| crystal | symmetry | system | theory | remark | result | experimental value |
|---|---|---|---|---|---|---|
| rock-salt InTe | - | - | PBEsol | - | unit cell dimension a 6.161 Å; density ρ 6.885 g cm⁻³; avg. NN distance r<sub>NN</sub> 3.081 Å | a = 6.18 Å (cubic rocksalt, 300 K, powder X-ray diffraction); InTe (I4/mcm): density = 6.29 g/cm³ (298 K) |
| orthorhombic Ti<sub>2</sub>ZrHfN<sub>2</sub> | Amm2 | - | PBEsol | - | intrinsic resistivity at 300 K 30.3 μΩ·cm | - |
| tetragonal AlScN<sub>2</sub> | P4/mmm | +3.6% axial strain along [110] at fixed cross-section | PBE | - | effective mass of electrons 0.27 m₀ | - |
| LaAgAl2 | P4/nmm | - | PBEsol | - | density ρ 5.934 g cm⁻³; avg. NN distance r<sub>NN</sub> 2.993 Å; unit cell dimension a 4.954 Å; c lattice constant 6.859 Å; avg. 1NN shell distance (Al site) 3.007 Å | - |
| cristobalite-like BPO<sub>4</sub> | - | P = 4 GPa | PBEsol | - | Hill-averaged shear modulus G<sub>H</sub> 62.97 GPa; VRH Young's modulus 146.1 GPa; C11 156.9 GPa; C12 -25.50 GPa; C13 62.92 GPa | - |
| Ag | Fm-3m | at 3 GPa | PBE | doubtful | D(E) averaged from about 0.2 eV below to about 0.2 eV above E<sub>F</sub> 0.258 states/eV per atom | - |
| trigonal CuRu<sub>2</sub> | P-3m1 | at the lattice parameters of Ru<sub>2</sub>Ir | PBEsol | - | avg. NN distance r<sub>NN</sub> 2.614 Å; average distance from the Cu site to its 12 nearest neighbors 2.702 Å | - |
| tetragonal ZrNbN<sub>2</sub> | P4/nmm | - | r2SCAN+rVV10 | - | D(E) averaged from about 0.2 eV below to about 0.2 eV above E<sub>F</sub> 0.356 states/eV per atom | - |
| trigonal Sn<sub>2</sub>CuNi | P-3m1 | - | revPBE | - | formation energy from the elements -0.03 eV/atom | - |
| L10 AuCu | P4/mmm | - | PBE | - | D(E) averaged from about 0.2 eV below to about 0.2 eV above E<sub>F</sub> 0.307 states/eV per atom | - |
| tetragonal SnO<sub>2</sub> | I-42d | - | PBE0@PBE | - | calculated bandgap energy 4.68 eV | SnO2 (rutile, P42/mnm): band gap = 3.7 eV (0 K) |
| hcp Sc | P63/mmc | - | PBEsol | - | phonon contribution to the basal-plane electrical resistivity at 300 K 62.67 μΩ·cm; phonon-induced electrical resistivity in the c direction at 300 K 24.75 μΩ·cm; λ<sub>ep</sub> 0.504; electron mean free path at 300 K 2.272 nm | resistivity = 70.9 μΩ cm (in the basal plane, 295 K, handbook value), resistivity = 26.9 μΩ cm (α, single crystal, along c, 298 K) |
| orthorhombic NaNO<sub>2</sub> | Imm2 | - | PBEsol | - | calculated minimum direct band gap 2.571 eV | optical gap = 3.14 eV (293 K) |
| AlB2-type ScB<sub>2</sub> | - | - | WC | - | D(E) averaged from about 0.2 eV below to about 0.2 eV above E<sub>F</sub> 0.304 states/eV per atom; mean magnitude of the group velocity on the Fermi surface 6.055 10⁵ m/s | - |
| vacancy-ordered double perovskite SnRb<sub>2</sub>Cl<sub>6</sub> | - | P = 2 GPa | PBEsol | - | calculated bandgap energy 2.23 eV | SnRb2Cl6 (Fm-3m) at ambient pressure: optical gap = 4.42 eV (powder, diffuse reflectance) |
| trigonal ZnCdS<sub>2</sub> | P3m1 | - | PBEsol | - | unit cell dimension a 3.929 Å; c lattice constant 6.522 Å; density ρ 4.607 g cm⁻³; avg. NN distance r<sub>NN</sub> 2.369 Å | - |
| rhombohedral YLiSe<sub>2</sub> | R-3m | - | PBEsol | - | Hill-averaged shear modulus G<sub>H</sub> 28.24 GPa; VRH Young's modulus 70.22 GPa; C11 99.92 GPa; C12 27.55 GPa; C13 23.35 GPa | - |
| AlB2-type TiB2 | P6/mmm | - | PET-OMAD-S (machine-learned potential) | - | V/N 8.4 Å³/atom | volume = 8.55 Å³/atom (diffraction) |
| rhombohedral AlGaO<sub>3</sub> | R3m | - | PBEsol+D3 | - | calculated bandgap energy 1.91 eV | AlGaO3 (alloy, R-3c): band gap = 6.45 eV (film, XPS energy-loss onset) |
| YAg2Sn | Fm-3m | on the lattice of YPd2Sn | LAK | - | calculated bandgap energy 0.00 eV | - |
| cubic LaH<sub>2</sub> | - | - | PBEsol | - | density ρ 5.344 g cm⁻³; avg. NN distance r<sub>NN</sub> 2.423 Å; unit cell dimension a 5.595 Å; average distance from the La site to its 8 nearest neighbors 2.423 Å | density = 5.14 g/cm³ (fcc), a = 5.669 Å (X-ray powder camera) |
| hexagonal Ni<sub>3</sub>C | P6<sub>3</sub>22 | - | LDA | doubtful: it includes the strain energy of another functional's geometry | formation energy from the elements 0.01 eV/atom | Ni3C (R-3c): formation enthalpy = 38.49 kJ/mol, or 0.09974 eV/atom (298 K) |
| rhombohedral B<sub>2</sub>PSb | R3m | +3% [0001] uniaxial strain | r2SCAN+D4 | - | V/N 15.0 Å³/atom | - |
| HfNiSi | F-43m | - | PET-OMat-S (machine-learned potential) | - | lowest Γ-point phonon frequency excluding acoustic modes (imaginary reported as negative) 241.6 1/cm; average lattice thermal conductivity at 300 K 31.86 W m⁻¹ K⁻¹; orientation-averaged phonon thermal conductivity at 300 K for isotopically pure material 32.47 W m⁻¹ K⁻¹ | - |